Computed values

r2SCAN meta-GGA run on tetragonal Rh8Cu (space group #139), at 16 GPa finished: cell length a = 7.895 Å, c-axis length = 3.728 Å, calculated density = 12.67 g/cc, mean nearest-neighbour (NN) spacing = 2.628 Å, minimum first-shell coordination distance d_min of Rh = 2.628 Å, maximum distance from Rh to its first-shell neighbors = 2.640 Å
r2SCAN meta-GGA run on monoclinic Ni3S (space group #12) finished: cell length a = 7.913 Å, cell length b = 3.510 Å, c-axis length = 6.928 Å, calculated density = 7.395 g/cc, mean nearest-neighbour (NN) spacing = 2.191 Å, ∠(a, c) of the conventional cell = 103.7 degrees
HSE06 hybrid DFT run on Na2PtS2 (space group Immm), +0.8% uniaxial strain along [010] finished: cell length a = 3.513 Å, cell length b = 6.764 Å, c-axis length = 8.480 Å, calculated density = 5.030 g/cc, mean nearest-neighbour (NN) spacing = 2.605 Å, minimum first-shell coordination distance d_min of Pt = 2.349 Å
DFT (PBEsol) run on hexagonal VPtAl (space group #194), spin polarisation off finished: cell length a = 4.353 Å, c-axis length = 5.154 Å, calculated density = 10.72 g/cc, mean nearest-neighbour (NN) spacing = 2.534 Å
HSE06+D3 run on triclinic W2MoSe3STe2 (space group #1), 17% unlike-species pairs, Cm ordering finished: cell length a = 17.18 Å, cell length b = 3.322 Å, c-axis length = 7.071 Å, calculated density = 8.425 g/cc, mean nearest-neighbour (NN) spacing = 2.510 Å
DFT (PBEsol) run on Pd6NiBi (space group P4/mmm) finished: cell length a = 3.976 Å, c-axis length = 7.700 Å, calculated density = 12.36 g/cc, mean nearest-neighbour (NN) spacing = 2.707 Å, minimum first-shell coordination distance d_min of Pd = 2.672 Å, maximum distance from Pd to its first-shell neighbors = 2.866 Å
r2SCAN meta-GGA run on tetragonal Ba2BiVN4 (space group #99), at 16 GPa finished: cell length a = 3.944 Å, c-axis length = 8.099 Å, calculated density = 7.783 g/cc, mean nearest-neighbour (NN) spacing = 2.126 Å, minimum first-shell coordination distance d_min of Bi = 2.204 Å, maximum distance from Bi to its first-shell neighbors = 2.297 Å
DFT (PBEsol) run on NaVS2 (space group R3m) (remark: not the ground state) finished: cell length a = 3.506 Å, c-axis length = 19.88 Å, calculated density = 3.250 g/cc, mean nearest-neighbour (NN) spacing = 2.520 Å; vs measured: a = 3.346, c = 21.02 Å (diffraction)
rVV10 run on triclinic C51H33Cl3O4S4 (space group #1), at 2 GPa finished: cell length a = 8.550 Å, cell length b = 9.071 Å, c-axis length = 12.87 Å, calculated density = 1.697 g/cc, mean nearest-neighbour (NN) spacing = 1.210 Å, minimum first-shell coordination distance d_min of S = 1.463 Å; vs measured: C51H33Cl3O4S4 (P1): a = 8.976, b = 9.301, c = 13.594 Å (single crystal, 150 K, single-crystal X-ray diffraction, on the paper's own axes)
HSE06 hybrid DFT run on Be2BO3H (space group R-3c) finished: cell length a = 4.435 Å, c-axis length = 23.47 Å, calculated density = 1.939 g/cc, mean nearest-neighbour (NN) spacing = 1.407 Å, minimum first-shell coordination distance d_min of Be = 1.457 Å, maximum distance from Be to its first-shell neighbors = 1.615 Å
DFT (PBEsol) run on hcp Co (space group P63/mmc), -2.4% uniaxial strain along [1-100] finished: cell length a = 2.415 Å, c-axis length = 3.975 Å, calculated density = 9.579 g/cc, mean nearest-neighbour (NN) spacing = 2.415 Å, minimum first-shell coordination distance d_min of Co = 2.415 Å, maximum distance from Co to its first-shell neighbors = 2.481 Å; vs measured: unstrained Co (P63/mmc): a = 2.5 Å; unstrained Co (α, hexagonal, P63/mmc): density = 8.9 g/cm³
HSE06 hybrid DFT run on rhombohedral Sr2SiGeH12 (space group #166), (0001) in-plane biaxial strain of +1.2% finished: cell length a = 6.761 Å, c-axis length = 12.48 Å, calculated density = 2.904 g/cc, mean nearest-neighbour (NN) spacing = 1.744 Å, minimum first-shell coordination distance d_min of Si = 1.596 Å, maximum distance from Si to its first-shell neighbors = 1.596 Å
HSE06+D3 run on triclinic C16H10ZnN4O2 (space group #2) finished: cell length a = 3.878 Å, cell length b = 8.404 Å, c-axis length = 10.43 Å, calculated density = 1.786 g/cc, mean nearest-neighbour (NN) spacing = 1.195 Å, minimum first-shell coordination distance d_min of H = 1.081 Å
r2SCAN meta-GGA run on monoclinic W2S3 (space group #11) finished: cell length a = 6.127 Å, cell length b = 3.214 Å, c-axis length = 8.682 Å, calculated density = 9.239 g/cc, mean nearest-neighbour (NN) spacing = 2.399 Å, ∠(a, c) of the conventional cell = 102.8 degrees
r2SCAN meta-GGA run on trigonal Ti3Co2Cu (space group #164) finished: cell length a = 4.263 Å, c-axis length = 5.240 Å, calculated density = 6.544 g/cc, mean nearest-neighbour (NN) spacing = 2.603 Å
HSE06 hybrid DFT run on rhombohedral SrBi2TiO6 (space group #146), at 12 GPa finished: cell length a = 5.799 Å, c-axis length = 13.64 Å, calculated density = 8.146 g/cc, mean nearest-neighbour (NN) spacing = 2.044 Å, minimum first-shell coordination distance d_min of Bi = 2.189 Å, maximum distance from Bi to its first-shell neighbors = 2.417 Å
r2SCAN meta-GGA run on tetragonal Hf3Ge2 (space group #127), at 7.5 GPa finished: cell length a = 7.025 Å, c-axis length = 3.619 Å, calculated density = 12.66 g/cc, mean nearest-neighbour (NN) spacing = 2.656 Å, minimum first-shell coordination distance d_min of Ge = 2.581 Å, maximum distance from Ge to its first-shell neighbors = 2.796 Å; vs measured: Hf3Ge2 (U3Si2 type, P4/mbm) at ambient pressure: a = 7.06, c = 3.72 Å
r²SCAN+rVV10 run on trigonal TiSn3S7Te (space group #156), uniaxially strained by +2.4% along [11-20] finished: cell length a = 3.654 Å, c-axis length = 24.01 Å, calculated density = 4.453 g/cc, mean nearest-neighbour (NN) spacing = 2.561 Å, minimum first-shell coordination distance d_min of Te = 2.900 Å, maximum distance from Te to its first-shell neighbors = 2.901 Å
r2SCAN meta-GGA run on orthorhombic Pb3SnSe3Te (space group #38), (001) in-plane biaxial strain of -2% finished: cell length a = 4.316 Å, cell length b = 12.22 Å, c-axis length = 8.938 Å, calculated density = 7.785 g/cc, mean nearest-neighbour (NN) spacing = 3.026 Å, minimum first-shell coordination distance d_min of Sn = 2.999 Å
r2SCAN meta-GGA run on rhombohedral SrFeBi2O6 (space group #146), uniaxially strained by +1% along [0001] finished: cell length a = 5.761 Å, c-axis length = 15.36 Å, calculated density = 7.416 g/cc, mean nearest-neighbour (NN) spacing = 2.142 Å, minimum first-shell coordination distance d_min of Bi = 2.215 Å, maximum distance from Bi to its first-shell neighbors = 2.414 Å
r2SCAN meta-GGA run on tetragonal La2InO2 (space group #139), (001) in-plane biaxial strain of -1.6% finished: cell length a = 3.978 Å, c-axis length = 15.22 Å, calculated density = 5.854 g/cc, mean nearest-neighbour (NN) spacing = 2.641 Å, minimum first-shell coordination distance d_min of In = 3.796 Å, maximum distance from In to its first-shell neighbors = 4.294 Å
HSE06+D3 run on orthorhombic carbon dioxide (CO2) (space group #60), at 4.5 GPa finished: cell length a = 4.447 Å, cell length b = 5.841 Å, c-axis length = 5.432 Å, calculated density = 2.072 g/cc, mean nearest-neighbour (NN) spacing = 1.160 Å, minimum first-shell coordination distance d_min of C = 1.160 Å; vs measured: CO2 (dry ice, Pa-3) at ambient pressure: density = 1560 kg/m³
r2SCAN meta-GGA run on orthorhombic Ba3Sr5Mg (space group #44) finished: cell length a = 5.058 Å, cell length b = 13.79 Å, c-axis length = 13.86 Å, calculated density = 3.003 g/cc, mean nearest-neighbour (NN) spacing = 4.003 Å, minimum first-shell coordination distance d_min of Mg = 3.915 Å
r2SCAN meta-GGA run on tetragonal HfPd (space group #129), (110) in-plane biaxial strain of -3% finished: cell length a = 3.390 Å, c-axis length = 6.090 Å, calculated density = 13.54 g/cc, mean nearest-neighbour (NN) spacing = 2.669 Å, minimum first-shell coordination distance d_min of Hf = 2.669 Å, maximum distance from Hf to its first-shell neighbors = 3.390 Å
rev-vdW-DF2 run on orthorhombic ScTe3 (space group #63) finished: cell length a = 4.259 Å, cell length b = 24.69 Å, c-axis length = 4.264 Å, calculated density = 6.338 g/cc, mean nearest-neighbour (NN) spacing = 3.007 Å
r2SCAN meta-GGA run on Pd3Si4 (space group R-3m), -1.2% biaxial strain in the (0001) plane finished: cell length a = 3.753 Å, c-axis length = 26.79 Å, calculated density = 6.579 g/cc, mean nearest-neighbour (NN) spacing = 2.482 Å, minimum first-shell coordination distance d_min of Si = 2.456 Å, maximum distance from Si to its first-shell neighbors = 2.568 Å
r2SCAN meta-GGA run on tetragonal Rb2VBr5 (space group #107) finished: cell length a = 7.859 Å, c-axis length = 9.477 Å, calculated density = 3.525 g/cc, mean nearest-neighbour (NN) spacing = 2.756 Å, minimum first-shell coordination distance d_min of V = 2.346 Å, maximum distance from V to its first-shell neighbors = 2.518 Å
r2SCAN meta-GGA run on MoCr7 (space group I4/mmm), at 6 GPa finished: cell length a = 4.039 Å, c-axis length = 11.44 Å, calculated density = 8.182 g/cc, mean nearest-neighbour (NN) spacing = 2.459 Å, mean distance d_avg of the 8 nearest atoms from the Mo site = 2.496 Å
HSE06+D3 run on orthorhombic hafnium trisulfide (HfS3) (space group #63), (010) in-plane biaxial strain of +2% finished: cell length a = 5.177 Å, cell length b = 18.30 Å, c-axis length = 3.649 Å, calculated density = 5.277 g/cc, mean nearest-neighbour (NN) spacing = 2.318 Å, minimum first-shell coordination distance d_min of S = 2.057 Å; vs measured: unstrained HfS3 (P21/m): density = 5.7 g/cm³
DFT (PBEsol) run on tetragonal FeRh2Al (space group #123), parallel spins finished: cell length a = 2.956 Å, c-axis length = 5.970 Å, calculated density = 9.190 g/cc, mean nearest-neighbour (NN) spacing = 2.564 Å
DFT (PBEsol) run on tetragonal dicobalt boride (Co2B) (space group #140), uniaxially strained by +1% along [110] finished: cell length a = 4.918 Å, c-axis length = 4.169 Å, calculated density = 8.479 g/cc, mean nearest-neighbour (NN) spacing = 2.101 Å, minimum first-shell coordination distance d_min of Co = 2.102 Å, maximum distance from Co to its first-shell neighbors = 2.650 Å; vs measured: unstrained Co2B (CuAl2 type, I4/mcm): a = 5.016, c = 4.22 Å (X-ray powder diffraction); unstrained Co2B (I4/mcm): density = 8100 kg/m³
HSE06 hybrid DFT run on trigonal Cs3Rb3Bi2 (space group #156), (0001) in-plane biaxial strain of -1.6% finished: cell length a = 6.451 Å, c-axis length = 12.04 Å, calculated density = 4.106 g/cc, mean nearest-neighbour (NN) spacing = 3.853 Å, minimum first-shell coordination distance d_min of Cs = 3.968 Å, maximum distance from Cs to its first-shell neighbors = 4.264 Å